Calculated properties

Compound & Symmetry & Method & V/N [A^3/atom] & measured \\
\hline
Zr$_{2}$N$_{2}$Te & No. 194 & r²SCAN & 16.8 & - \\
Zr$_{4}$Rh$_{7}$Si$_{6}$ & No. 229 & r²SCAN & 15.3 & - \\
Ba$_{2}$Ga$_{3}$Ge & No. 25 & r²SCAN & 28.3 & - \\
MnRuPdSn & No. 119 & r²SCAN & 15.6 & - \\
tetragonal adamantane (C$_{10}$H$_{16}$) & - & r2SCAN+rVV10 & 7.0 & volume = 7.38 Å³/atom (diffraction) \\
AuBr$_{2}$ & No. 2 & r2SCAN+rVV10 & 28.3 & - \\
Zr$_{4}$Ta$_{3}$ & No. 139 & r²SCAN & 20.9 & - \\
Na2ThGeS4 & P2/m & r²SCAN & 23.3 & - \\
Tl3U2NpS6 & C2/m & r2SCAN+rVV10 & 27.0 & - \\
Ba$_{2}$Pt$_{6}$GaB & No. 166 & r²SCAN & 19.4 & - \\
YTaCo$_{2}$Sb$_{2}$ & No. 31 & r²SCAN & 19.0 & - \\
CaLa$_{5}$P$_{6}$ & No. 12 & r2SCAN+rVV10 & 27.3 & - \\
Rb$_{3}$Y$_{2}$PuTe$_{6}$ & No. 12 & r2SCAN+rVV10 & 37.4 & - \\
Zr$_{3}$NiPd$_{3}$As$_{4}$ & No. 6 & r²SCAN & 17.7 & - \\
Sc$_{4}$AgAl$_{12}$ & No. 229 & r²SCAN & 17.6 & - \\
CoPtSb$_{6}$ & No. 12 & r2SCAN+rVV10 & 24.7 & - \\